Task: estimate the r²SCAN+rVV10 result for double perovskite LiLa2ReO6(0 1 0) surface (11.3 Å film).
Answer: E_vac − E_CBM 3.66 eV

Q: What does DFT-HSE06 give for P_Pb in altaite (PbTe) (1 in 16)?
A: The theoretical largest spacing between adjacent energy levels near the Fermi level is 1.268 eV and the theoretical energy gap between occupied and unoccupied states is 0.000 eV.
As measured, undoped PbTe (cubic, Fm-3m) has a band gap of 0.31 eV (298 K).

Q: What does DFT-HSE06 give for ZnCd5S2SeTe3 (Cm, No. 8)?
A: The theoretical band-gap energy is 1.25 eV.

Q: What does WC give for RhAs(1 0 0) surface (Pnma, No. 62) (5.6 Å film) (remark: doubtful: it includes the strain energy of another functional's geometry)?
A: The specific surface energy is 1.85 J m⁻².

Q: What does HSE06+D3 give for Ga18TeSe11S6 (P31m)?
A: The lattice parameter a is 6.438 Å and the unit-cell parameter c is 24.26 Å.

Task: estimate the PBEsol+SOC result for Gd_Sc (8-fold site) in Sc5Si3 (P63/mcm, No. 193) (1 in 20).
Answer: density of states within about 0.4 eV of the Fermi energy 0.700 states/eV per atom, total magnetic moment per cell 7.316 Bohr magnetons, maximum spin magnetic moment on a single atom 6.810 Bohr magnetons and maximum absolute local orbital moment 0.019 Bohr magnetons

Task: estimate the MACE-MPA-0 (machine-learned potential) result for a neutral Se vacancy (site 4 of 4) in KCr5Se8 (C2/m) (28-atom cell, from the pure elements).
Answer: formation enthalpy 2.10 eV

Q: What does HSE12s give for Pb_Mo (next to 8 Mo and 4 Ru) in Mo5Ru8Co (Cm, No. 8) (1 in 15)?
A: The density of states within about 0.4 eV of the Fermi energy is 0.735 states/eV per atom.

Task: estimate the DFT-r2SCAN result for Ni3CuAl2(1 0 0) surface (Cmmm, No. 65) (6.9 Å film).
Answer: specific surface energy 2.28 J m⁻²

Q: What does evGW@r²SCAN give for chalcopyrite ZnSiAs2 (I-42d, No. 122)?
A: The theoretical band-gap energy is 1.73 eV.
When it is measured, the band gap is 1.7 eV.

Q: What does DFT-HSE06 give for neutral In_Sr in SrCuInS3 (Cmcm, No. 63) (36-atom cell)?
A: The theoretical largest spacing between adjacent energy levels near the Fermi level is 1.097 eV and the theoretical energy gap between occupied and unoccupied states is 0.000 eV.

Task: estimate the rev-vdW-DF2 result for neutral V_Pt (next to 2 Pd, 8 Pt and 2 Ru) in RuPt6Pd (P4/mmm, No. 123) (32-atom cell).
Answer: density of states within about 0.4 eV of the Fermi energy 1.393 states/eV per atom

Q: What does DFT-r2SCAN give for the (100) surface of BaMnFeAs2 (I-4m2) (5.9 Å film)?
A: The maximum spin magnetic moment on a single atom is 3.595 Bohr magnetons.

Q: What does DFT-PBEsol give for WPt3 (I4/mmm, No. 139)?
A: The density of states within about 0.4 eV of the Fermi energy is 0.663 states/eV per atom.

Task: estimate the DFT-r2SCAN result for Cs2N3Br (P4/mbm, No. 127).
Answer: lattice parameter a 6.354 Å and unit-cell parameter c 8.279 Å

Task: estimate the HSEsol+SOC result for the (100) surface of SrB2C2 (P4/mbm) (10.8 Å film).
Answer: theoretical band-gap energy 0.71 eV

Q: What does r²SCAN+SOC give for neutral Pt_Pd (site 2 of 5) in PtPd12Bi3 (P4/mmm, No. 123) (32-atom cell, from the pure elements) (remark: doubtful: it includes the strain energy of another functional's geometry)?
A: The formation enthalpy is 0.36 eV.

Task: estimate the MACE-MPA-0 (machine-learned potential) result for Y2CuAl3 (Cm, No. 8) (remark: without LO-TO splitting).
Answer: highest Γ-point phonon frequency 320 cm-1

Q: What does DFT-PBEsol give for the (110) surface of BaAsF (Cmcm) (8.5 Å film)?
A: The WF is 2.14 eV.

Q: What does r²SCAN+rVV10 give for Cl_O in perovskite KTaO3 (1 in 24) (remark: doubtful)?
A: The substitutional energy is 4.32 eV.

Task: estimate the DFT-r2SCAN result for In_Cu in chalcopyrite CuAlS2 (I-42d, No. 122) (1 in 8).
Answer: substitutional energy 2.22 eV

Task: estimate the DFT-PBEsol result for YTaN2O (Ima2).
Answer: cell volume per atom 12.2 Å³/atom

Task: estimate the DFT-r2SCAN result for the (010) surface of PtAuGa2 (Pmc21) (12.7 Å film).
Answer: specific surface energy 1.29 J m⁻²

Task: estimate the r²SCAN+rVV10 result for neutral Sc_Ba in BaScP (P4/nmm, No. 129) (24-atom cell, from the pure elements) (remark: doubtful: it includes the strain energy of another functional's geometry).
Answer: formation enthalpy 1.46 eV